When KTiPSe5 in C2/m is calculated with r²SCAN+rVV10, the volume is 27.5 Å³ per atom.

We ran r²SCAN on FeNb2Se4 in C2/m and found that its volume is 19.8 Å³ per atom.

When Zn₅Ag₄Ca₂ in #69 is calculated with r²SCAN, the volume is 19.5 Å³ per atom.

When PtRh₂Hf in #123 is calculated with r²SCAN, the volume is 15.3 Å³ per atom.

We ran r²SCAN on NbAgAu2 in P4/mmm and found that its volume is 17.4 Å³ per atom.

When Pt₃La₂Sb in #69 is calculated with r²SCAN, the volume is 24.3 Å³ per atom.

When UCa₂N₃ in #71 is calculated with r²SCAN, the volume is 14.8 Å³ per atom.

We ran r²SCAN on Y4ZnAl3 in Imm2 and found that its volume is 25.0 Å³ per atom.

We ran r²SCAN on Mg2Hf2Ti in I4/mmm and found that its volume is 21.2 Å³ per atom.

When HfNb2Sb in Cmcm is calculated with r²SCAN, the volume is 20.1 Å³ per atom.

We ran r²SCAN+rVV10 on Cs3Al2Bi3 in P21/m and found that its volume is 39.3 Å³ per atom.

When In₂ZnPdBa in #129 is calculated with r²SCAN, the volume is 25.2 Å³ per atom.

When PtRhCr in #12 is calculated with r²SCAN, the volume is 14.0 Å³ per atom.

When CuV₂P₄O₁₄ in #14 is calculated with r²SCAN+U, the volume is 12.9 Å³ per atom.

When Sc₄CSe₃ in #139 is calculated with r²SCAN, the volume is 18.8 Å³ per atom.

When K2ZnGeS4 in I-4 is calculated with r²SCAN+rVV10, the volume is 24.5 Å³ per atom.

When CuFe₃Hf₄ in #123 is calculated with r²SCAN, the volume is 15.9 Å³ per atom.

We ran r²SCAN+rVV10 on YbBr2 in Pbcn and found that its volume is 31.7 Å³ per atom. Experimentally, YbBr2 (Pnnm) has a volume of 33.46 Å³/atom (diffraction).

We ran r²SCAN on CdCa₂TeO₆ in #14 and found that its volume is 12.8 Å³ per atom.

We ran r²SCAN on Zr2Ni3P3 in Pnma and found that its volume is 13.9 Å³ per atom.

We ran r²SCAN on Mn₂CrB₆ in #71 and found that its volume is 7.3 Å³ per atom.

We ran r²SCAN on Sn₃La₆O₂ in #139 and found that its volume is 29.3 Å³ per atom.

We ran r²SCAN on ZnAu₂Nb in #123 and found that its volume is 16.5 Å³ per atom.

We ran r²SCAN+rVV10 on CdSrRb₂Br₆ in #14 and found that its volume is 34.5 Å³ per atom.

We ran r²SCAN+U on FeGeF₆ in #2 and found that its volume is 12.2 Å³ per atom.

When LiMn2TiO6 in P1 is calculated with r²SCAN+U, the volume is 9.8 Å³ per atom.

When C₉H₁₁NO₄S in #4 is calculated with r²SCAN+rVV10, the volume is 9.4 Å³ per atom.

When Co₃EuO₆ in #12 is calculated with r²SCAN+U, the volume is 11.1 Å³ per atom.

We ran r²SCAN+rVV10 on La₅SiBi₂ in #62 and found that its volume is 32.6 Å³ per atom.

When U2Co3IrP4 in P-4m2 is calculated with r²SCAN, the volume is 14.5 Å³ per atom.

We ran r²SCAN+rVV10 on YCsAs₂S₇ in #5 and found that its volume is 28.2 Å³ per atom.

When AlRh₅Fe₂ in #55 is calculated with r²SCAN, the volume is 13.5 Å³ per atom.